Simulation summary

| Formula | Space group | Case | experimental value | Functional | Remark | Result |
|---|---|---|---|---|---|---|
| Mo2TaNbC4 | Pmmm | - | - | PBEsol | - | Debye temperature derived from elastic moduli 675.1 K |
| Ga3Al2AsBi4 | Imm2 | - | - | LDA | - | volume 29.5 Å³/atom |
| Be3Hg2SSe4 | R3m | - | - | BEEF-vdW | - | ΔE_f -0.39 eV per atom |
| cooperite (PtS) | - | under +2.25% shear between [110] and [001] | - | PET-MAD-S 1.6 (machine-learned potential) | - | minimum optical phonon frequency ω_min at the Γ point (imaginary modes negative) 106.9 cm^-1 |
| ordered InSe0.25S0.75 | Cm | -1% (100) biaxial strain | - | r²SCAN+D3(BJ) | - | calculated minimum direct energy gap 1.274 eV |
| wurtzite BeTe | - | +1.5% (11-20) biaxial strain | - | PET-OMat-S (machine-learned potential) | - | E(ε) − E(0) 3.948 meV/atom; average in-plane stress (tensile positive) 1.835 GPa |
| ordered Cd0.5Zn0.5Se0.25Te0.75 | R3m | - | - | PBEsol | - | elastic stiffness coefficient c13 31.06 GPa; elastic stiffness coefficient c33 84.44 GPa; elastic stiffness coefficient c44 15.98 GPa; Poisson's ratio (Hill) 0.328; polycrystalline P-wave velocity 3.550 km s⁻¹; speed of sound (shear waves, polycrystal) 1.797 km s⁻¹ |
| Ba2Ga | I4/mcm | - | - | HSE06 | - | compression modulus 17 GPa |
| Ca3Nb2O8 | R-3m | - | - | HSE06 | - | minimum optical phonon frequency ω_min at the Γ point (imaginary modes negative) -69.49 cm^-1 |
| ordered Sn0.3Ge0.1Si0.6 | R3m | under +3.38% shear between [0001] and [11-20] | - | PET-MAD-S 1.6+D3(BJ) (machine-learned potential) | - | minimum optical phonon frequency ω_min at the Γ point (imaginary modes negative) 39.63 cm^-1 |
| Al3NP2 | P3m1 | -3% (0001) biaxial strain | - | PET-OMat-S+D3(BJ) (machine-learned potential) | - | E(ε) − E(0) 18.28 meV/atom; average in-plane stress (tensile positive) -5.951 GPa |
| NiZnGe | P4/nmm | - | - | MACE-MPA-0 (machine-learned potential) | - | compression modulus 91 GPa |
| ordered Mg0.6Hg0.4Se | I-4m2 | - | - | M05 | - | calculated minimum direct energy gap 2.791 eV |
| KAgPtF6 | P312 | - | - | PBEsol | - | elastic stiffness coefficient c33 18.23 GPa; elastic stiffness coefficient c44 9.48 GPa; Poisson's ratio (Hill) 0.340; polycrystalline P-wave velocity 2.666 km s⁻¹; speed of sound (shear waves, polycrystal) 1.312 km s⁻¹; Debye temperature derived from elastic moduli 167.9 K |
| CdZn3Se4 | R3m | -1.2% biaxial strain in the (11-20) plane | CdZn3Se4 (alloy, F-43m): band gap 2.46 eV (film, 15 K, photoluminescence) | r²SCAN+D3(BJ) | - | calculated minimum direct energy gap 1.432 eV |
| La2Rh | R-3m | -2.4% biaxial strain in the (0001) plane, other dimensions held | - | r2SCAN | - | electronic density of states near the Fermi level (within about 0.2 eV) 1.019 states/eV per atom; ⟨v_F⟩ 3.728 10⁵ m/s; E(ε) − E(0) 10.27 meV/atom; average in-plane stress (tensile positive) -2.284 GPa |
| Co2Sn2Si | P-3m1 | - | - | WC | - | electronic density of states near the Fermi level (within about 0.2 eV) 0.626 states/eV per atom |
| Y2Pt2Te | P-6m2 | on the lattice of Y2Ni2Te | - | HSE06 | - | calculated VBM–CBM gap 0.00 eV |
| Cs3K2AgSb2 | R-3m | -1.5% (0001) biaxial strain | - | PBEsol | without LO-TO splitting | highest optical phonon frequency at Γ 181 cm^-1 |
| CaRhCoP2 | I-4m2 | - | - | HSE06 | - | minimum optical phonon frequency ω_min at the Γ point (imaginary modes negative) -288.5 cm^-1 |
| Ti2CuAl2 | I4mm | - | - | PBEsol | - | volume 14.7 Å³/atom |
| CoGaSn | F-43m | - | - | PBEsol+DMFT | - | maximum long-time d-shell magnetic moment in the paramagnetic phase 0.151 Bohr magnetons; largest unscreened (instantaneous) d-shell local moment 1.339 Bohr magnetons; ratio of the quasiparticle effective mass to the band mass 1.295 |
| Mg2Rh | C2/m | - | - | PBEsol | - | electronic density of states near the Fermi level (within about 0.4 eV) 0.338 states/eV per atom |
| LiLaNCl | R3m | - | - | MGGAC | doubtful | hole effective mass m_h* harmonically averaged over directions 1.350 m_e |
| RuB2 | Pmmn | +0.5% biaxial strain in the (100) plane | - | HISS | - | minimum optical phonon frequency ω_min at the Γ point (imaginary modes negative) 168.2 cm^-1 |
| Pb2Cd2S3Te | Cm | -0.8% uniaxial strain along [010] | - | HSE06 | - | calculated minimum direct energy gap 1.670 eV; E(ε) − E(0) 0.397 meV/atom; uniaxial stress (tension positive) -0.611 GPa |
| Ba2InPO6 | Fm-3m | +2.25% (001) biaxial strain | - | HSE06 | - | volumetric mass density 6.831 g/cm^3; mean distance to the closest neighbouring atom 2.003 Å; shortest Ba–neighbor distance in the first coordination shell 2.803 Å; d_max from Ba to its first coordination shell 2.855 Å; out-of-plane strain normal to (001) -1.831 % |
| Ag3AsSe4 | P-43m | - | - | HSE06 | doubtful: it includes the strain energy of another functional's geometry | ΔE_f -0.11 eV per atom |
| Sr3Zn2O5 | Immm | - | - | HSE06 | - | conduction-band effective mass 0.36 m_e |
| ordered In0.5Ga0.5S0.75Se0.25 | Cm | - | - | r²SCAN+D3(BJ) | - | hole effective mass m_h* harmonically averaged over directions 0.376 m_e |
| GaInSSe | R3m | on the lattice of ScInSSe | - | r2SCAN | - | calculated VBM–CBM gap 0.26 eV |
| Ni3Sb | P63/mmc | - | Ni3Sb (Pmmn): volume 13.02 Å³/atom (diffraction) | PBEsol+SOC | - | volume 12.5 Å³/atom |